Calculated properties

Formula	Symmetry	System	measured	Theory	Result
ordered Sn0.25Si0.75	R3m	on the lattice of GeSi3	-	DFT-PBE	lowest optical phonon at the zone centre (negative if imaginary) 49.06 cm⁻¹
LuYAl2O6	P4/mmm	at 4.5 GPa	-	DFT-PBEsol	volume 9.7 Å³ per atom
ordered GaTe0.5Se0.5	R3m	-	-	PET-OMAD-S+D3(BJ) (machine-learned potential)	energy of formation -0.36 eV per atom
Ga4N3P	P3m1	-1.5% biaxial strain in the (10-10) plane	-	PET-OMat-S (machine-learned potential)	volume 13.5 Å³ per atom
BaPd2PAs	P4mm	-	-	r2SCAN+rVV10	density of states within about 0.2 eV of the Fermi level 0.318 states/eV per atom
ordered Mg0.5Zn0.5O	R-3m	-	-	DFT-PBE	lowest optical phonon at the zone centre (negative if imaginary) 151.6 cm⁻¹; mean electronic relative permittivity 4.066
RuNbO4	Cmmm	-1.2% uniaxial strain along [010]	-	DFT-PBEsol	longest distance from Ru to its first shell of neighbours 1.994 Å; mean transverse strain 0.206 %
SnGe3S2Se2	Pm	+1.6% biaxial strain in the (001) plane	-	DFT-r2SCAN	calculated band gap 1.29 eV
ordered Ge0.9Si0.1	I-4m2	-	-	DFT (LDA)	lowest optical phonon at the zone centre (negative if imaginary) 58.90 cm⁻¹
Cu2InScO4	P-3m1	-	-	DFT-PBEsol	lattice constant a 3.256 Å; lattice constant c 11.44 Å; density 5.546 g/cm³; mean distance to the nearest neighbour 1.900 Å
Pb2HfTiO6	P4mm	-	-	DFT-PBEsol	density 9.215 g/cm³; mean distance to the nearest neighbour 2.045 Å; lattice constant a 5.630 Å; lattice constant c 4.188 Å
TiSiO4	F-43m	+1.2% shear strain between [110] and [001]	-	PET-MAD-S 1.6 (machine-learned potential)	energy relative to the unstrained cell 0.279 meV/atom; shear stress 0.392 GPa
MnP-type NiSi	-	+3% biaxial strain in the (001) plane	-	DFT-r2SCAN	density of states within about 0.2 eV of the Fermi level 0.248 states/eV per atom; mean in-plane stress, positive in tension 8.632 GPa
HfZrCl8	P2	+3% biaxial strain in the (001) plane	-	rev-vdW-DF2	energy relative to the unstrained cell 4.878 meV/atom; mean in-plane stress, positive in tension 0.867 GPa
trigonal Te	P3_221	+3.6% uniaxial strain along [0001], other dimensions held	unstrained Te (P3221): band gap 0.33 eV	LDA (VWN)	calculated band gap 0.00 eV
TaTiW2	Pmmm	-	-	rSCAN	density of states within about 0.2 eV of the Fermi level 1.195 states/eV per atom; mean Fermi velocity 4.584 10⁵ m/s
fluorite-type PtAl2	Fm-3m	+2% biaxial strain in the (001) plane, other dimensions held	-	RPBE	density of states within about 0.2 eV of the Fermi level 0.414 states/eV per atom; mean Fermi velocity 9.689 10⁵ m/s; energy relative to the unstrained cell 11.87 meV/atom; mean in-plane stress, positive in tension 4.947 GPa
Ba4Zr3MnO12	P4/mmm	-	-	PBE+U	volume 14.6 Å³ per atom
Si4C	C2/m	at 9 GPa	-	DFT-PBEsol	longest distance from C to its first shell of neighbours 1.902 Å; change in volume -7.182 %
VAlS3	R32	-	-	DFT-PBEsol	density 3.439 g/cm³; mean distance to the nearest neighbour 2.378 Å; lattice constant a 6.009 Å; lattice constant c 16.13 Å; mean distance from the S site to its 4 nearest neighbours 2.398 Å
ordered SnS0.5Se0.5	-	atomically thin sheet, +0.8% uniaxial strain in its plane, at right angles to a shortest lattice vector	-	HSE06@PBE	ionization potential 4.66 eV
TiRuNi2Si8	Cmmm	at 16 GPa	-	DFT-PBEsol	longest distance from Ti to its first shell of neighbours 2.489 Å; change in volume -8.072 %
Mg4Se3S	Pm-3m	+3.6% shear strain between [001] and [110]	-	GLLB-SC	calculated smallest direct gap 3.843 eV
Li2Cr4O7	C2/c	-	-	DFT-r2SCAN	largest spin moment on one atom 2.830 μB